DFT results

| crystal | space group | system | theory | remark | result | experiment |
|---|---|---|---|---|---|---|
| MgHg₃ZnTe₅ (magnesium mercury zinc telluride) | R3m, no. 160 | external pressure of 1.5 GPa | HISS | - | volume 32.1 Å³/atom | - |
| zinc-blende BeSe | F4̄3m, no. 216 | external pressure of 5 GPa | PBEsol | - | static dielectric constant 7.5 | - |
| BaRhAs2 | R-3m | - | PBEsol | - | density of states within about 0.2 eV of the Fermi level 0.421 states/eV per atom; mean Fermi velocity 5.586 10⁵ m/s; Drude plasma energy (mean over directions) 4.115 eV; Drude plasma energy (in the basal plane) 4.561 eV; Drude plasma energy (along c) 3.031 eV; resistivity times mean free path, ρλ (mean over directions) 17.70 10⁻¹⁶ Ω m² | - |
| TiZrW₂N₄ (titanium zirconium tungsten nitride) | Amm2, no. 38 | same cell size and shape as TiNbW₂N₄ | r2SCAN | doubtful | resistivity at 300 K 32.7 μΩ cm | - |
| Ba₃SrTa₂O₉ (barium strontium tantalum oxide) | P3̄m1, no. 164 | - | HSE06 | - | lattice constant a 5.943 Å; lattice constant c 7.625 Å; density 7.158 g/cm³; mean distance to the nearest neighbour 2.172 Å; shortest distance from Sr to its first shell of neighbours 2.392 Å; longest distance from Sr to its first shell of neighbours 2.392 Å | a = 5.95, c = 7.47 Å (powder) |
| In₂Al₂PSb₃ | P3m1, no. 156 | - | PET-MAD-S 1.6 (machine-learned potential) | - | volume 29.7 Å³/atom | - |
| ScTiSi | P4/nmm | - | SCAN | - | density of states within about 0.2 eV of the Fermi level 0.754 states/eV per atom | - |
| SrB₂C₂ | I4/mcm, no. 140 | same cell size and shape as CaB₂C₂ | r2SCAN | - | mean distance to the nearest neighbour 1.774 Å; mean distance from the Sr site to its 16 nearest neighbours 2.753 Å | - |
| RaP₂O₆ | P3̄1m, no. 162 | - | LDA | - | electron effective mass 0.50 m_e | - |
| K₂AuH (potassium gold hydride) | R3̄m, no. 166 | - | WC | - | lowest optical phonon at the zone centre (negative if imaginary) 77.63 cm⁻¹ | - |
| NaRbBi2Se4 | C2 | - | r2SCAN | - | lowest optical phonon at the zone centre (negative if imaginary) 32.58 cm⁻¹; mean electronic relative permittivity 6.698; long-wavelength refractive index (mean over directions) 2.588 | - |
| Al₃PSb₂ | P3m1, no. 156 | uniaxial ε_[0001] = +1.6%, ε⊥ = 0 | LC-ωPBE | - | theoretical smallest direct gap 5.406 eV | - |
| chalcopyrite CuGaTe₂ | - | - | Hartree-Fock+SOC | - | volume 31.6 Å³/atom | - |
| alpha-nitrogen (N) | - | - | DD-RSH-CAM | - | theoretical band gap 15.33 eV | N2 (Pa-3): optical gap = 8.5 eV (film, 6 K, VUV absorption) |
| Li3YAs2 | P-3m1 | - | r2SCAN | - | theoretical smallest direct gap 1.515 eV | - |
| RhCu5 | P4/mmm | on the lattice of AuCu5 | PBEsol | - | density of states within about 0.2 eV of the Fermi level 0.724 states/eV per atom; Drude plasma energy (mean over directions) 5.495 eV; Drude plasma energy (in the basal plane) 6.005 eV; Drude plasma energy (along c) 4.300 eV; resistivity times mean free path, ρλ (mean over directions) 8.509 10⁻¹⁶ Ω m²; resistivity times mean free path, ρλ (in the basal plane) 7.047 10⁻¹⁶ Ω m² | - |
| LaAuOSe | P4/nmm | - | MS1 | - | volume 19.6 Å³/atom | - |
| SrSnV₂O₈ (strontium tin vanadium oxide) | P3̄m1, no. 164 | (112̄0) plane strained biaxially by -1.5% | DD-RSH-CAM | - | theoretical band gap 6.86 eV | - |
| ScZrSi₂Bi₂ | P4mm, no. 99 | - | r2SCAN | - | volume 21.8 Å³/atom | - |
| BaMoSbO₆ | P312, no. 149 | - | rMS-RPBEl | - | formation energy -1.91 eV/atom | - |
| Y₂Se₃ (yttrium selenide) | R3̄c, no. 167 | - | HSE06 | - | lowest optical phonon at the zone centre (negative if imaginary) 63.71 cm⁻¹ | - |
| Ti₃MgC (titanium magnesium carbide) | Pm3̄m, no. 221 | - | LAK | - | formation energy -0.39 eV/atom | - |
| RbKMgO₂ (rubidium potassium magnesium oxide) | I4mm, no. 107 | - | r2SCAN | - | density 2.684 g/cm³; mean distance to the nearest neighbour 2.208 Å; lattice constant a 3.975 Å; mean distance from the Mg site to its 2 nearest neighbours 1.822 Å | - |
| CdAl₂O₄ (cadmium aluminum oxide) | Pnma, no. 62 | - | DD-r2SCANH | - | theoretical band gap 5.83 eV | - |